Calculated properties

Within DFT-PBEsol, AgZn2GaS2Se2 [Cm, no. 8] is found to have a mh* (harmonic average over directions) of 0.276 m_0. Within SevenNet-0 (machine-learned potential), MoFeIr2 [Pmmm, no. 47] (remark: not the ground state) is found to have a lowest q = 0 optical phonon frequency ν_opt (minus sign if imaginary) of 83.54 cm⁻¹. Within PET-OMat-S (machine-learned potential), Mn3Co4Ge [Cmmm] is found to have a total energy with respect to the I4/mmm-ordered phase of 22.59 meV/atom. Within r2SCAN+SOC, C8H8Br4 [P21/c, no. 14] (at a pressure of 2 GPa) is found to have a calculated smallest direct gap of 3.573 eV. Au4In [I4/m, no. 87] was studied in hybrid DFT (HSE06), where its calculated band-gap energy equals 0.0 eV. CrPd3 [I4/mmm, no. 139] (at a pressure of 10 GPa) was studied in DFT (r2SCAN), where its relative volume change equals -5.170 %. Within hybrid DFT (HSE06), Zr2CrTi2Mn [Cmcm] (remark: doubtful: it relaxed to a cell whose proportions differ from the given one's by over 8%) is found to have a calculated band-gap energy of 0.0 eV. Within PET-OMAD-S (machine-learned potential), Sc2SbSe [Pmmn, no. 59] is found to have a formation energy per atom of -1.3 eV per atom. Within PET-MAD-S 1.6 (machine-learned potential), WMo2IrO8 [P2/m, no. 10] is found to have an isotropic shear modulus μ (Hill approximation) of 105.7 GPa, an aggregate Young's modulus Y (VRH) of 277.7 GPa, a Poisson's ratio (Voigt–Reuss–Hill average) of 0.314, a polycrystalline longitudinal sound velocity of 6.670 km/s, a shear sound speed (polycrystalline) of 3.471 km/s and a Debye characteristic temperature from elastic data of 520.2 K. Within PET-OMat-S (machine-learned potential), Mg4RuCu3 [P4/mmm, no. 123] is found to have a B0 of 74 GPa. ZrIr6Al [P4/mmm, no. 123] (+1% [001] uniaxial strain) was studied in DFT (r2SCAN), where its mean ε_trans equals -0.379 %. Within DFT (r2SCAN), IrSn [R-3m, no. 166] is found to have a cell volume per atom of 18 A^3/atom. Measurements on IrSn (P63/mmc) find a volume of 19.05 Å³/atom (diffraction). PtZn7Ni [Fmm2, no. 42] was studied in DFT (r2SCAN), where its density ρ equals 9.714 g/cc, its average nearest-neighbor distance ⟨dNN⟩ equals 2.593 Å, its a equals 3.786 Å, its unit-cell parameter b equals 11.31 Å, its unit cell dimension c equals 11.36 Å and its mean distance d_avg of the 12 nearest atoms from the Ni site equals 2.641 Å. monoclinic KO3Cl [P21/m] was studied in SevenNet-0 (machine-learned potential), where its cell volume per atom equals 19 A^3/atom. When it is measured, the volume is 17.05 Å³/atom (diffraction). Sn4HfS4Se6 [P3m1] was studied in TASK, where its calculated smallest direct gap equals 1.869 eV. RhCo3C [Pm-3m, no. 221] was studied in DFT (r2SCAN) (remark: doubtful), where its cell volume per atom equals 11 A^3/atom. Within B3LYP, RhSeSO8 [Cm, no. 8] is found to have a magnetization M of 0.1 μB per atom. C7H8S [P21] was studied in rVV10, where its mh* (harmonic average over directions) equals 6.272 m_0. In7GaSb8 [P-4m2, no. 115] was studied in DFT (LDA), where its cell volume per atom equals 33 A^3/atom. 2H-LiTaS2 was studied in optB88-vdW, where its lowest q = 0 optical phonon frequency ν_opt (minus sign if imaginary) equals 48.88 cm⁻¹. Within hybrid DFT (HSE06), WAlO4 [C2/m] (+2.4% biaxial strain in the (001) plane) is found to have a calculated smallest direct gap of 2.374 eV, a strain energy of 15.14 meV/atom and a mean in-plane normal stress in the tension-positive convention of 10.35 GPa. Cu2In3Si2 [C2/m] was studied in DFT (r2SCAN), where its density ρ equals 6.629 g/cc, its average nearest-neighbor distance ⟨dNN⟩ equals 2.555 Å, its a equals 13.41 Å, its unit-cell parameter b equals 2.871 Å, its unit cell dimension c equals 6.879 Å and its lattice parameter β (conventional cell) equals 93.49 degrees. Within DFT (LDA), C5H5ClIP [P21/m, no. 11] (remark: doubtful) is found to have a mh* (harmonic average over directions) of 2.399 m_0. Ca2Co3Au [R-3m, no. 166] was studied in vdW-DF-C09 (remark: doubtful: it includes the strain energy of another functional's geometry), where its formation energy per atom equals -0.1 eV per atom. Within DFT-PBEsol, alpha-nickel(II) molybdate [C2/m, no. 12] is found to have a highest spin magnetic moment among all atomic sites of 1.516 Bohr magnetons. Experiment gives NiMoO4 (C2/m) an ordered moment of 1.45 μB (for Ni, 1.5 K, neutron powder diffraction). MgB2GeO6 [R-3, no. 148] (at a pressure of 4 GPa) was studied in hybrid DFT (HSE06), where its cell volume per atom equals 8 A^3/atom. Within hybrid DFT (HSE06), LiN3 (lithium azide) [R-3m, no. 166] (under +1.12% shear between [0001] and [1-100]) is found to have a calculated smallest direct gap of 5.443 eV. Within DFT-PBEsol, Sr4CuO5 [I4/m, no. 87] is found to have a cell volume per atom of 15 A^3/atom. Within B3PW91, Cs2KYBr6 [Fm-3m] (+3.6% biaxial strain in the (001) plane, other dimensions held) is found to have a calculated smallest direct gap of 5.747 eV. Within OFR2, MoCo4Ga3 [P4/mmm, no. 123] is found to have a formation energy per atom of -0.2 eV per atom. Within hybrid DFT (HSE06), K4F3Br [Pmmm, no. 47] is found to have a density ρ of 2.496 g/cc, an average nearest-neighbor distance ⟨dNN⟩ of 2.753 Å, an a of 3.981 Å, a unit-cell parameter b of 5.975 Å, a unit cell dimension c of 8.204 Å and a mean distance between the K site and its first-shell neighbors of 2.831 Å. InGaB2N4 [P3m1, no. 156] was studied in MACE-MPA-0 (machine-learned potential), where its formation energy per atom equals -0.2 eV per atom.